First-principles data

Task: estimate the r2SCAN result for cubic Sn13Ga10Sr4 in I-43m, no. 217.
Answer: crystal density 5.68 g/cm³, ΔE vs. competing phases 65 meV/atom, cohesive energy per atom 3.12 eV/atom and total DOS at the Fermi energy 0.46 per eV per atom

Q: What does r2SCAN+DMFT at 600 K with no U on the anions give for monoclinic V3Nb3O8 in P21/m, no. 11 (double counting: following, bands: r2scan, kelvin: 600, wavelength: 633)?
A: The calculated paramagnetic bandgap Eg in the dynamical mean-field theory optics calculation is 1.2 eV, the DMFT reflectance at 633 nm is 34 %, the α_DMFT(λ = 633 nm) is 24.9 per μm, the photon energy at which an insulator's DMFT absorption coefficient reaches 5 μm⁻¹ is 1.3 eV and the fraction of incident solar energy absorbed by the 200 nm insulating layer in DMFT is 70 %.

Q: What does r2SCAN give for monoclinic Mo2SrO7 in P21/c, no. 14?
A: The mean atomic volume is 20.7 A^3/atom.

Task: estimate the r2SCAN+U result for triclinic TiMnGeO5 in P-1, no. 2.
Answer: maximum local magnetic moment 4.14 μ_B, magnetization 0.00 T and magnetic energy difference ΔE = E_other − EFM (lowest-energy other order) -7 meV per magnetic atom

Q: What does r2SCAN+U give for Hf2V2O9 in Cmce?
A: The crystal density is 5.35 g/cm³ and the ΔE vs. competing phases is 17 meV/atom.

Q: What does r2SCAN give for Cs4MgBi2 in P21/c?
A: The crystal density is 4.29 g/cm³, the ΔE vs. competing phases is 47 meV/atom and the cohesive energy per atom is 1.79 eV/atom.

Task: estimate the HSE06 result for hexagonal NbTaHg2H2S4 in P-6m2, no. 187.
Answer: calculated minimum direct energy gap 0.64 eV

Task: estimate the r2SCAN result for monoclinic CsAsP2O7 in C2, no. 5.
Answer: compression modulus 31 GPa

Q: What does HSE06 give for triclinic CrZnKO4F in P-1, no. 2?
A: The calculated minimum direct energy gap is 4.04 eV.

Q: What does HSE06 give for SiB6As in P-1?
A: The calculated minimum direct energy gap is 3.60 eV.

Task: estimate the r2SCAN+rVV10 result for cubic La6TlTe8 in Fm-3m, no. 225.
Answer: E_form -1.67 eV/atom

Task: estimate the r2SCAN result for the (112) surface of La2BiO2 in Cmcm.
Answer: E_surf 0.76 J m-2

Q: What does r2SCAN give for orthorhombic CoLaCaN2 in Pnma, no. 62?
A: The magnetization M is 0.00 μB per atom.

Task: estimate the r2SCAN result for tetragonal AlGaHgGeAs4 in P-421m, no. 113.
Answer: E_form -0.26 eV/atom

Q: What does HSE06 give for monoclinic hafnium trisulfide in P21/m, no. 11?
A: The calculated electronic band gap is 1.97 eV.
When HfS3 (P21/m) is measured, the band gap is 2.45 eV (monoclinic P2_1/m, single crystal, UV-VIS absorption).

Task: estimate the r2SCAN+rVV10 result for the (01-15) surface of HgAsP in R3m (remark: may be polar).
Answer: E_surf 0.52 J m-2

Task: estimate the strained cells' levels (r2SCAN, without spin-orbit coupling) result for orthorhombic Mg2GeTe4 in Pnma, no. 62 (temperature: 900, bands: hse06, carriers: holes, doping: 19).
Answer: hole deformation potential Ξh 2.0 eV

Task: estimate the r2SCAN+rVV10 result for monoclinic As2Se3 in P21/c.
Answer: crystal density 4.91 g/cm³, ΔE vs. competing phases -34 meV/atom and cohesive energy per atom 2.98 eV/atom
Measurements on As2Se3 (P21/c) find a density of 4.85 g/cm³ (monoclinic, single crystal, 293 K). Measurements on As2Se3 (phase not stated) find a cohesive energy of 2.93 eV per atom (heats of formation).

Q: What does PBEsol give for monoclinic MgCu2GeO4 in P2/m, no. 10?
A: The crystal density is 5.49 g/cm³ and the ΔE vs. competing phases is 24 meV/atom.

Task: estimate the r2SCAN+U result for kutnahorite (CaMnC2O6).
Answer: shear modulus G 39 GPa and Young's modulus 103 GPa

Task: estimate the PBEsol result for tetragonal Al4Ga2NiNa in P4/mmm, no. 123.
Answer: magnetization M 0.00 μB per atom

Task: estimate the HSEsol result for CsGaTe2 in C2/c.
Answer: calculated electronic band gap 2.17 eV

Task: estimate the r2SCAN result for FeSi2 in Cmce.
Answer: r2SCAN-BTE phonon thermal conductivity at room temperature, maximised over all directions 27.23 W m-1 K-1

Task: estimate the r2SCAN+rVV10 result for Cu4Se3S in P63/mmc (wavelength: 1064, thickness: 10).
Answer: ΔR between polarizations at 1064 nm 45 points

Q: What does r2SCAN+rVV10 give for rhombohedral Lu3Pb2Li3Te8 in R-3m, no. 166?
A: The mean atomic volume is 30.4 A^3/atom.

Q: What does r2SCAN+rVV10 give for cubic TaHgBa2O6 in Fm-3m, no. 225?
A: The compression modulus is 137 GPa.

Task: estimate the HSE06 result for orthorhombic Ca2GeTeO7 in Imma, no. 74.
Answer: E_form -2.10 eV/atom

Q: What does rev-vdW-DF2 give for monoclinic Ta2Te3 in C2/m, no. 12?
A: The magnetization M is 0.00 μB per atom.

Task: estimate the Boltzmann equation in the hybrid HSE06 result for orthorhombic TiMgSb2O8 in Immm, no. 71 (temperature: 300, grain: 20).
Answer: average lattice thermal conductivity at room temperature from the Boltzmann transport equation (HSE06) 21.68 W m-1 K-1, κL along the lowest-κ direction at room temperature (HSE06, BTE) 14.81 W m-1 K-1, max/min LTC anisotropy at room temperature (DFT-HSE06 + BTE) 1.80, HSE06-BTE average phonon linewidth normalized by frequency at room temperature 1.21 %, HSE06 BTE fraction of phonon thermal conductivity arising from intermode tunneling at room temperature 2.21 % and HSE06 mean lattice thermal conductivity κ_lat at room temperature including boundary scattering in 20 nm grains 6.5 W m-1 K-1

Task: estimate the r2SCAN+rVV10 result for monoclinic Bi2SrO4(11-1) surface in C2/c, no. 15.
Answer: E_surf 0.53 J m-2

Q: What does phonons alone in r2SCAN, at 300 K give for AlNb2C MAX phase in P63/mmc, no. 194?
A: The electron mean free path λ at room temperature (r2SCAN, with any SOC correction) is 8.8 nm and the phonon-limited electrical resistivity at room temperature (r2SCAN, including any spin-orbit correction) is 16.22 uOhm cm.

Q: What does r2SCAN give for monoclinic V6BiLuLa4O24 in C2, no. 5?
A: The shear modulus G is 48 GPa and the Young's modulus is 128 GPa.